First-principles data

Ir2Cu3Al3 (space group P3m1), (11-20) surface, 10.4 Å film | r2SCAN+SOC | average DOS within approximately ±0.2 eV of the Fermi level: 0.414 states/eV per atom
Pd3Ni2 (space group C2/c, No. 15), (010) face, 13.1 Å thick | r2SCAN | net spin moment: 0.55 μ_B/atom
MgCd3Se4 (space group P-43m), As substituting for Se, 1 in 16 | r2SCAN | substitutional energy: 2.55 eV
Y3GeTe2 (space group C2/m, No. 12) | HSE06 | average DOS within approximately ±0.4 eV of the Fermi level: 0.281 states/eV per atom
MgNbCo2 (space group Fm-3m, No. 225), (110) face, 10.6 Å thick | PBEsol | surface energy σ: 2.00 J/m²
Mg2Zn4S3Se3 (space group Cm, No. 8), neutral S antisite on the Se site (next to 4 Zn), 48 atoms per supercell | LDA | theoretical widest DOS gap near the Fermi level E_F: 1.512 eV | theoretical ε(lowest unoccupied) − ε(highest occupied): 1.512 eV
Ba2Pt4NiGe3 (space group P-4m2), neutral Ge vacancy (4-fold site), 30-atom cell, from the pure elements | PBEsol | energy of formation: 1.88 eV
MnRh6Al5 (space group Cmmm, No. 65) | PBEsol+DMFT | highest long-lived on-site d-electron moment in the paramagnetic (PM) phase: 3.972 μB | largest instantaneous d-shell moment m_inst: 4.073 μB
Hf3ZrO8 (space group Pm, No. 6) | rMS-RPBEl (remark: doubtful: it includes the strain energy of another functional's geometry) | E_form: -3.23 eV per atom
La2YNi (space group P4mm) | SOGGA | average DOS within approximately ±0.2 eV of the Fermi level: 1.335 states/eV per atom | mean Fermi velocity ⟨v_F⟩: 2.954 10⁵ m/s
SrAu2Zn2 (space group I4/mmm, No. 139) | PBEsol+D3(BJ) | average DOS within approximately ±0.2 eV of the Fermi level: 0.411 states/eV per atom
TiTaIr2 (space group P4/mmm, No. 123) | PET-OMat-S (machine-learned potential) | G_H: 93.59 GPa | E_Hill: 248.6 GPa | elastic constant C11: 400.2 GPa | elastic constant C12: 137.4 GPa | elastic constant C13: 183.5 GPa | elastic constant C33: 363.0 GPa
Ta2CrS6 (space group P-31m, No. 162) | vdW-DF-cx | net spin moment: 0.22 μ_B/atom
Ti3MoC3N (space group Cm) | r2SCAN | theoretical VBM–CBM gap: 0.00 eV
BaCuSF (space group P4/nmm, No. 129) | HSE06 | unit-cell edge length a: 4.117 Å | lattice constant c: 9.061 Å | ρ: 5.449 g/cm³ | mean nearest-neighbour distance: 2.531 Å | min. internuclear distance: 2.446 Å; vs experiment: a = 4.123, c = 9.033 Å
YRhGe (space group Pnma, No. 62), (110) face, 9.1 Å thick | HSE06 (remark: doubtful: it includes the strain energy of another functional's geometry) | surface energy σ: 1.81 J/m²
ZnCdHg4S2Se4 (space group Cm, No. 8) | PBEsol | mean interatomic distance between cadmium and its 4 nearest neighbouring atoms: 2.577 Å | mean interatomic distance between zinc and its 4 nearest neighbouring atoms: 2.399 Å
IrAl3 (space group P4_2/mnm, No. 136), (100) face, 9.8 Å thick | r2SCAN+D3(BJ) | theoretical VBM–CBM gap: 0.00 eV
tetragonal InTe (space group I4/mcm, No. 140) | PET-MAD-S 1.6 (machine-learned potential) | E_form: -0.40 eV per atom; vs experiment: formation enthalpy = -17.2 kcal/mol (298 K)
Ba3As2O8 (space group R-3m, No. 166), H substitutional on O (2-fold site), on 1 of 16 sublattice sites | LDA (remark: doubtful: differences from other cells or methods may come from unequal k-meshes, smearings or other settings) | highest spin magnetic moment among all atomic sites: 0.347 μB
FePt2Ni (space group C2/m) | rev-vdW-DF2 | net spin moment: 1.17 μ_B/atom
Ge2SiC (space group Pm, No. 6) | r2SCAN+D3(BJ)+SOC | average DOS within approximately ±0.4 eV of the Fermi level: 0.066 states/eV per atom
PdTeO3 (space group P21/m) | rVV10 | mean atomic volume: 15.7 Å³/atom
VTe2H (space group R3m, No. 160), free-standing 2D crystal, N = 3 layers | HISS | CBM depth below vacuum: 3.82 eV